{"formula": "Sc4P2SbAsO16", "sg": "Immm", "case": "-1.2% uniaxial strain along [010]", "xc": "r2SCAN", "onset of strong absorption (10 per μm) [eV]": 5.103, "reflectance at 589 nm [%]": 12.75, "refractive index at 589 nm": 2.111, "extinction coefficient at 589 nm": 0.005, "refractive index at 193 nm": 2.348, "extinction coefficient at 193 nm": 0.795}
{"formula": "C6N6O3", "sg": "P2_1", "case": "pressurized to 6 GPa", "xc": "r2SCAN+D3(BJ)", "remark": "doubtful", "electron effective mass [electron masses]": 2.19}
{"formula": "Nb3CrAl2B2", "sg": "P3m1", "xc": "r2SCAN", "lowest optical phonon at the zone centre (negative if imaginary) [cm⁻¹]": 90.39}
{"formula": "Ni5AgSe", "sg": "P4/mmm", "xc": "PBEsol", "bulk modulus [GPa]": 178}
{"formula": "CuAu-ordered Ga2PAs", "sg": "P-4m2", "case": "+2% biaxial strain in the (001) plane, other dimensions held", "xc": "PBEsol", "remark": "doubtful: the k-mesh, or the interpolation on it, may be too coarse", "static dielectric constant": 16}
{"formula": "cadmium zirconate", "sg": "R-3", "xc": "LDA+U", "electron effective mass [electron masses]": 0.51}
{"formula": "AgCo2Sn4", "sg": "R-3m", "xc": "PET-OMat-S (machine-learned potential)", "formation energy [eV per atom]": 0.0}
{"formula": "titanium orthosilicate", "sg": "Pmmm", "xc": "LDA", "calculated smallest direct gap [eV]": 1.199}
{"formula": "Sc3Ag3VTe8", "sg": "R-3m", "xc": "PBEsol+DMFT", "largest lasting moment of a d shell in the paramagnet [μB]": 2.195, "largest instantaneous moment of a d shell [μB]": 2.600}
{"formula": "SbPTe", "sg": "P4/nmm", "xc": "HSE12", "calculated band gap [eV]": 0.0}
{"formula": "C12H12O4", "sg": "C2/m", "xc": "r2SCAN+D3(BJ)", "lattice constant a [Å]": 12.57, "lattice constant b [Å]": 6.217, "lattice constant c [Å]": 6.121, "density [g/cm³]": 1.529, "mean distance to the nearest neighbour [Å]": 1.150, "β of the conventional cell [°]": 90.32, "observed": "a = 13.58, b = 6.437, c = 5.895 Å (single crystal, 293 K, single-crystal X-ray diffraction, on the paper's own axes)"}
{"formula": "C3H12InN", "sg": "R3m", "xc": "RS-DDH", "calculated band gap [eV]": 7.5}
{"formula": "TaCoRu", "sg": "P6_3/mmc", "xc": "HSE06", "calculated band gap [eV]": 0.0}
{"formula": "Sc4SiSe3", "sg": "Cmmm", "xc": "PBEsol", "remark": "without LO-TO splitting", "highest zone-center phonon [cm⁻¹]": 358}
{"formula": "Zr3Ta3In2", "sg": "I4mm", "case": "lattice fixed to that of Ta3Nb3In2", "xc": "MACE-MPA-0 (machine-learned potential)", "shear modulus (Hill average) [GPa]": 46.40, "Young's modulus (Hill average) [GPa]": 129.1, "elastic constant C11 [GPa]": 282.6, "elastic constant C12 [GPa]": 141.9, "elastic constant C13 [GPa]": 168.1, "elastic constant C33 [GPa]": 258.2}
{"formula": "CuHg2InS4", "sg": "Cm", "xc": "N12", "formation energy [eV per atom]": -0.2}
{"formula": "MnAu6Zn", "sg": "C2/m", "xc": "LDA+SOC", "density of states within about 0.2 eV of the Fermi level [states/eV per atom]": 0.394, "largest spin moment on one atom [μB]": 3.753, "largest orbital moment on one atom, in size [μB]": 0.018}
{"formula": "Sn4PtS10", "sg": "C2/m", "xc": "r2SCAN+rVV10", "electron effective mass [electron masses]": 0.57}
{"formula": "Mg2PbBe2Te5", "sg": "R3m", "xc": "HSE06", "calculated band gap [eV]": 1.2}
{"formula": "Sn6Si3C", "sg": "I-4m2", "xc": "TM", "calculated band gap [eV]": 0.0}
{"formula": "Hf8NiPd", "sg": "P4/mmm", "xc": "PBEsol", "volume [Å³ per atom]": 19}
{"formula": "TaMoCr2C2", "sg": "Pm", "xc": "SevenNet-l3i5 (machine-learned potential)", "lowest optical phonon at the zone centre (negative if imaginary) [cm⁻¹]": 96.15}
{"formula": "LiGeBiSe3", "sg": "P3m1", "case": "P3m1-ordered, unlike-pair fraction 33%", "xc": "PET-MAD-S 1.6 (machine-learned potential)", "volume [Å³ per atom]": 24}
{"formula": "ZnTiH6", "sg": "Fm-3m", "xc": "r2SCAN", "electron effective mass [electron masses]": 2.08}